Simulation summary

| crystal | symmetry | measured | method | result |
|---|---|---|---|---|
| Tl2BaNbCl8 | P2/m, #10 | - | r2SCAN+rVV10 | conduction-band effective mass along the [101] axis 0.97 m_e; electron effective mass along a direction 17° from [10−1] 9.9 m_e; me*[010] 11 m_e |
| Li2BaPa2O7 | I4/mmm, #139 | - | DFT (r2SCAN) | electron eff. mass (ab plane) 11 m_e |
| Fr3Hg2F9 | P-3m1, #164 | - | DFT (r2SCAN) | electron eff. mass (ab plane) 1.7 m_e; effective mass of electrons along the crystallographic c axis 28 m_e |
| BaSn2O3 | Imma, #74 | - | DFT (r2SCAN) | electron effective mass along the a axis 0.16 m_e; effective mass of electrons along the crystallographic c axis 0.43 m_e; me*[010] 7.3 m_e |
| CdMoF6 | R-3, #148 | - | r2SCAN+U | effective mass of electrons along the crystallographic c axis 15 m_e |
| Li3La2PuSe6 | C2/m | - | r2SCAN+rVV10 | me*[010] 8.1 m_e; electron effective mass along a direction 4° from [10−1] 11 m_e; conduction-band effective mass along the [101] axis 42 m_e |
| BaCo2(PO4)2 | R-3, #148 | - | r2SCAN+U | electron eff. mass (ab plane) 4.5 m_e |
| Ra3TiTa2O9 | P-1, #2 | - | r2SCAN+U | electron effective mass along a direction 8° from [111] 0.59 m_e; me* at 17° from b 0.61 m_e; electron effective mass along a direction 22° from [11−1] 1.1 m_e |
| Tc(SeO3)2 | P21/c | - | DFT (r2SCAN) | electron effective mass at 25° from the normal to the bc plane 5.8 m_e; me*[010] 9.2 m_e; electron effective mass along a direction 6° from [10−1] 26 m_e |
| Rb2HAsO4·6H2O | Cc, #9 | - | DFT (r2SCAN) | electron effective mass along a direction 2° from [10−1] 0.54 m_e; me*[010] 0.55 m_e; electron effective mass along a direction 17° from [101] 0.56 m_e |
| RbLi2PuI6 | R3 | - | r2SCAN+rVV10 | effective mass of electrons along the crystallographic c axis 44 m_e |
| Cs2NbTe3 | Cmcm, #63 | - | r2SCAN+rVV10 | effective mass of electrons along the crystallographic c axis 1.1 m_e; electron effective mass along the a axis 6.8 m_e; me*[010] 8.2 m_e |
| C8H10O8 | P21/c | - | r2SCAN+rVV10 | electron effective mass along a direction 7° from [100] 1.6 m_e; effective mass of electrons at an angle of 7° to the normal of the ab plane 19 m_e; me*[010] 44 m_e |
| ZnInGaO4 | Cmcm | ZnInGaO4 (amorphous): electron mass = 0.34 m_e; ZnInGaO4 (R-3m): electron mass = 0.2 m_e (Seebeck coefficient against carrier density) | DFT (r2SCAN) | me*[010] 0.22 m_e; electron effective mass along the a axis 0.23 m_e; effective mass of electrons along the crystallographic c axis 0.23 m_e |
| Cs2BeSiS4 | Fddd, #70 | - | r2SCAN+rVV10 | electron effective mass along the a axis 0.51 m_e; me*[010] 0.71 m_e; effective mass of electrons along the crystallographic c axis 3.8 m_e |
| Ca3PbF2 | Cmcm, #63 | - | DFT (r2SCAN) | effective mass of electrons along the crystallographic c axis 0.22 m_e; electron effective mass along the a axis 0.70 m_e; me*[010] 2.4 m_e |
| aragonite-type PbCO3 | - | - | DFT (r2SCAN) | me*[010] 0.56 m_e; effective mass of electrons along the crystallographic c axis 0.58 m_e; electron effective mass along the a axis 0.88 m_e |
| Sr3Mg2Cu2Sb4 | P-3m1, #164 | - | r2SCAN+rVV10 | electron eff. mass (ab plane) 0.33 m_e; effective mass of electrons along the crystallographic c axis 6.1 m_e |
| KBrO2F2 | Cmcm, #63 | - | DFT (r2SCAN) | electron effective mass along the a axis 2.7 m_e; effective mass of electrons along the crystallographic c axis 23 m_e |
| FeZr6Br14 | Cmce, #64 | - | r2SCAN+rVV10 | electron effective mass along the a axis 9.3 m_e; me*[010] 9.4 m_e; effective mass of electrons along the crystallographic c axis 21 m_e |
| Rb4OTe | Cmcm, #63 | - | r2SCAN+rVV10 | me*[010] 0.31 m_e; effective mass of electrons along the crystallographic c axis 0.31 m_e; electron effective mass along the a axis 0.35 m_e |
| K2MoO3(SeO3) | P21/c, #14 | - | DFT (r2SCAN) | electron effective mass along a direction 5° from [10−1] 14 m_e; electron effective mass along a direction 19° from [101] 21 m_e; me*[010] 24 m_e |
| Na2TaPN4 | I-4, #82 | - | DFT (r2SCAN) | electron eff. mass (ab plane) 1.1 m_e; effective mass of electrons along the crystallographic c axis 1.1 m_e |
| BaCa2SbP | P4mm, #99 | - | r2SCAN+rVV10 | electron eff. mass (ab plane) 0.40 m_e; effective mass of electrons along the crystallographic c axis 1.5 m_e |
| AgBiFe2O6(O2) | P1 | - | r2SCAN+U | electron effective mass along a direction 16° from [101] 2.7 m_e; electron effective mass at 21° from the normal to the bc plane 13 m_e; effective mass of electrons (5° from the normal to the a–c plane) 17 m_e |
| K2InCl3 | Pmmn, #59 | - | r2SCAN+rVV10 | electron effective mass along the a axis 0.82 m_e; effective mass of electrons along the crystallographic c axis 1.3 m_e; me*[010] 7.7 m_e |
| CsYP2Se4S3 | C2, #5 | - | r2SCAN+rVV10 | electron effective mass at 12° from the normal to the bc plane 0.30 m_e; me*[010] 0.70 m_e; me* (12° from [001]) 3.3 m_e |
| Fr2HgTe2 | C2/m | - | r2SCAN+rVV10 | electron effective mass along a direction 19° from [101] 0.22 m_e; me*[010] 0.36 m_e; me* (21° from [001]) 0.47 m_e |
| Na4NpO4 | C2/m, #12 | - | DFT (r2SCAN) | me*[010] 0.70 m_e; electron effective mass along a direction 10° from [100] 0.75 m_e; effective mass of electrons at an angle of 10° to the normal of the ab plane 1.1 m_e |
| RaRhF6 | R-3m, #166 | - | DFT (r2SCAN) | electron eff. mass (ab plane) 25 m_e; effective mass of electrons along the crystallographic c axis 20 m_e |
| Li4CeY3S8 | R-3m, #166 | - | DFT (r2SCAN) | electron eff. mass (ab plane) 0.56 m_e; effective mass of electrons along the crystallographic c axis 0.66 m_e |
| C30H18N4O6 | P1, #1 | - | r2SCAN+rVV10 | electron effective mass along a direction 3° from [011] 2.9 m_e; electron effective mass at 7° from the normal to the bc plane 8.2 m_e; electron effective mass along a direction 26° from [01−1] 31 m_e |